Computed values

* rhombohedral InGaAl2P4 [R3m], (0001)-plane biaxial strain: -3%: HSE06 calculated Eg 1.48 eV
* gallium(III) arsenide (GaAs): GW (G₀W₀@PBE) calculated Eg 0.62 eV; vs experiment: band gap = 1.4 eV (cubic, 298 K)
* MgNi2O3 [P-3m1], -3% biaxial strain in the (0001) plane, other dimensions held: PBEsol (remark: doubtful) calculated Eg 0.18 eV
* orthorhombic InAl2PAs2 [Imm2], (010)-plane biaxial strain: -2.4%: HSE06@PBE calculated Eg 1.84 eV
* boron nitride (BN), nanosheet: LDA calculated Eg 4.60 eV
* tetragonal BaCaZr2O6 [P4/mmm]: WC calculated Eg 3.07 eV
* monoclinic WMo3Se2Te6 [Pm], (001)-plane biaxial strain: -0.5%: HSE06@PBE calculated Eg 1.16 eV
* molybdenum ditelluride (MoTe2), nanosheet: HSE06@PBE calculated Eg 1.67 eV
* otavite (cadmium carbonate), (10-10)-plane biaxial strain: +1.5%: PBE calculated Eg 2.48 eV
* cubic ScNi2 [Fd-3m]: revPBE calculated Eg 0.00 eV
* Mo2ReS3Se3, nanosheet: WC calculated Eg 0.00 eV
* tetragonal CdSnO2 [P4mm]: r2SCAN calculated Eg 0.66 eV
* orthorhombic TlGaPAs [Pmm2], (001)-plane biaxial strain: -1.5%: PBEsol calculated Eg 0.00 eV
* orthorhombic FeCoPdNi [Pmmm], uniaxial strain ∥ [010]: +1.5%: PBEsol calculated Eg 0.00 eV
* Fe9CoPd2 [P4/mmm], +1.5% biaxial strain in the (001) plane: r2SCAN calculated Eg 0.00 eV
* tetragonal strontium cobalt tungstate: BLYP calculated Eg 0.00 eV
* tetragonal BaSr2Pb3O9 [P4/mmm]: PBEsol calculated Eg 0.00 eV
* orthorhombic yttrium sesquiselenide (Y2Se3) [Pnma], (001)-plane biaxial strain: +1%: HSE06@PBE calculated Eg 1.19 eV
* cubic ordered GaP0.875As0.125 [F-43m]: HSE06@PBE calculated Eg 2.14 eV
* CsLiNb2O6 [R3m]: vdW-DF-C09 calculated Eg 2.85 eV
* hexagonal Cs5LiTe3 [P-62m], external pressure of 2 GPa: HSE06@PBE calculated Eg 2.03 eV
* cubic perovskite calcium tin oxide [Pm-3m]: r2SCAN calculated Eg 2.60 eV; vs experiment: CaSnO3 (Pnma): band gap = 4.6 eV (powder, diffuse reflectance)
* orthorhombic Sn2GeSiO8 [Cmmm], uniaxial strain ∥ [001]: +2.4%: GW (G₀W₀@PBE) calculated Eg 2.97 eV
* theta-TaN [P-6m2], +1.5% biaxial strain in the (0001) plane, other dimensions held: r2SCAN calculated Eg 0.00 eV; vs experiment: unstrained TaN (ε, hexagonal B35): band gap = 0 eV (a metal, no gap)